caesium auride oxide (P6_3/mmc), S_O defect, substitution level 1/6 | mBEEF | calculated largest spacing between adjacent energy levels near the Fermi level 1.846 eV | calculated HOMO-LUMO gap 1.846 eV
Fr2NaRhF6 (Fm-3m), Pb_Na defect, substitution level 1/4 | DD-r²SCANH | calculated largest spacing between adjacent energy levels near the Fermi level 4.018 eV | calculated HOMO-LUMO gap 0.000 eV | net spin magnetisation per cell 1 μ_B | max. atomic spin moment ms 0.321 μ_B
barium metaniobate (Pbam) | r²SCAN | calculated largest spacing between adjacent energy levels near the Fermi level 3.079 eV | calculated HOMO-LUMO gap 3.079 eV; vs measured: BaNb2O6 (C2221): band gap = 3.77 eV (powder, diffuse reflectance)
InGaAl2N4 (Amm2) | r²SCAN | calculated largest spacing between adjacent energy levels near the Fermi level 2.122 eV | calculated HOMO-LUMO gap 2.122 eV
thallium monobromide (P6_3/mmc) | evGW0@r²SCAN | calculated largest spacing between adjacent energy levels near the Fermi level 3.424 eV | calculated HOMO-LUMO gap 3.424 eV; vs measured: TlBr (CsCl type, Pm-3m): band gap = 2.68 eV
Ca2AlNbO6 (P21/c), neutral O interstitial, 40-atom cell | rMS-RPBEl | calculated largest spacing between adjacent energy levels near the Fermi level 3.652 eV | calculated HOMO-LUMO gap 3.652 eV
Y3PO3 (P-1), N substituting for O (site 3 of 3), 1 in 12 | GGA-PBEsol | calculated largest spacing between adjacent energy levels near the Fermi level 1.268 eV | calculated HOMO-LUMO gap 0.000 eV
Pb4S3Te (Pm) | SCAN | calculated largest spacing between adjacent energy levels near the Fermi level 0.653 eV | calculated HOMO-LUMO gap 0.653 eV